Computed values

rhombohedral AlLi8 (R-3) | DFT-PBE | calculated E_g 0.00 eV
monoclinic LiO6OsW (P21/c) | r2SCAN+rVV10 | E_f -1.86 eV/atom
CsCl-type BrRb (Pm-3m) | r2SCAN+rVV10 | E_f -1.99 eV/atom [experiment: BrRb (Fm-3m): formation enthalpy -389 kJ/mol (298 K)]
rhombohedral Cr3O8Zn2 (R-3m) | r2SCAN+U | average volume per atom 10.6 A^3/atom
tetragonal As2BaCd2 (I4/mmm) | DFT-HSE06 | calculated E_g 0.41 eV [experiment: As2BaCd2 (P-3m1): band gap 0.73 eV (powder, photoluminescence)]
hexagonal AsNa3 (P63/mmc) | AFQMC on cohesion (with the RPA's size correction) | auxiliary-field QMC cohesive energy E_coh 2.07 eV/atom | fraction of the cohesive energy due to electron correlation 48 %
rhombohedral Fe2GeMnO6 (R3) | DFT-HSE06 | HSE06 band gap 2.48 eV
trigonal Na15P3U2 (P-3m1) | DFT-r2SCAN | E_f -0.30 eV/atom
orthorhombic Eu2GeRh2 (Immm) | r2SCAN+U | divalent-to-trivalent valence transition energy 0.40 eV per ion | volumetric shrinkage −ΔV/V on valence change from 2+ to 3+ 7.7 %
tetragonal NpOS (P4/nmm) | DFT-r2SCAN | average volume per atom 16.4 A^3/atom [experiment: volume 16.23 Å³/atom (diffraction)]
tetragonal Bi2IO4Y (P4/mmm) | DFT-PBE | average volume per atom 18.9 A^3/atom [experiment: volume 18.14 Å³/atom (diffraction)]
InNbO4 (P2/c) | DD-r2SCANH with spin-orbit coupling | calculated E_g 5.62 eV
cubic Ba2CaI6 (Fm-3m) | DFT-HSE06 | calculated E_g 3.39 eV
tetragonal InNi2Zr2 (P42/mnm) | DFT-r2SCAN | net magnetization 0.00 μB/atom
orthorhombic Cl3KMg | DFT-HSE06 | calculated minimum vertical gap between the valence and conduction bands 6.27 eV
TaNbCN (R3m) | DFT-r2SCAN | calculated E_g 0.00 eV
cubic NpPd2 (Fd-3m) | DFT-PBE | net magnetization 1.40 μB/atom
monoclinic Br4Fe2O (C2/m) | r2SCAN+rVV10 | average volume per atom 28.5 A^3/atom
monoclinic CoCrMnO4 (C2/c) | r2SCANh | r²SCANh bandgap E_g 1.16 eV
Cu3PSe4 (Pmn21) | r2SCAN+rVV10 | E_f -0.20 eV/atom
monoclinic AsFeNiO5 (C2/m) | r2SCAN+U | volumetric mass density 4.41 g/cm3
cubic Ru7Si6Y4 (Im-3m) | the learned potential PET-MAD, at its own relaxed structure and not DFT's | average atomic volume calculated with a machine-learning force field (MLFF) 16.36 A^3/atom | MLIP formation energy -0.775 eV/atom | machine-learning force field (MLFF) energy above rival phases 128 meV atom⁻¹
monoclinic B2BeO4 (C2/c) | r2SCAN+rVV10 | volumetric mass density 2.46 g/cm3 | cohesive energy of the solid 6.68 eV/atom
rhombohedral Cs2INa (R-3m) | DFT-HSE06 | calculated E_g 0.00 eV